First-principles data

formula; space group; case; observed; functional; result
In2AlGaSe4; #5; on the lattice of In2AlGaS4; -; HSE06; calculated E_g^dir 1.641 eV
ScGa2AlN4; P-4m2; -2% biaxial strain in the (110) plane; -; HSE06; calculated E_g^dir 3.861 eV
Ba2TlVO6; #225; -; -; r2SCAN; calculated E_g^dir 1.738 eV
TiGeO4; #119; -3% biaxial strain in the (001) plane, other dimensions held; -; HSE06; "calculated E_g^dir 4.545 eV; energy relative to the unstrained structure 34.47 meV/atom; average in-plane stress (σ_xx + σ_yy)/2 (tensile > 0) -18.03 GPa"
Pb2GeSiO8; #12; -; -; HSE06; calculated E_g^dir 1.567 eV
MgS; #59; on the lattice of MgSe; -; PBEsol; calculated E_g^dir 2.738 eV
Ga2Al3N5; R3m; -2.4% biaxial strain in the (0001) plane; Ga2Al3N5 (alloy, P63mc): band gap = 5.0 eV (film, 10 K, band-edge photoluminescence peak); evGW0@r2SCAN; calculated E_g^dir 4.774 eV
AgCd2GaSe4; #82; -; AgCd2GaSe4 (Pmn21): band gap = 1.7 eV (293 K, optical absorption edge); HSE06; calculated E_g^dir 1.281 eV
GaSCl; #11; on the lattice of AlSCl; -; r2SCAN+D3(BJ); calculated E_g^dir 3.524 eV
Cs2Sn2O3; #166; -; -; LDA; calculated E_g^dir 0.685 eV
MgTiN2; #166; -; -; r2SCAN+rVV10; calculated E_g^dir 1.698 eV
CsRb2I3; #164; -; -; PBEsol0; "calculated E_g^dir 5.501 eV; Hill-averaged shear modulus G_H 5.14 GPa; E_VRH 13.33 GPa; single-crystal elastic constant C11 17.43 GPa; single-crystal elastic constant C12 5.98 GPa; single-crystal elastic constant C13 9.14 GPa"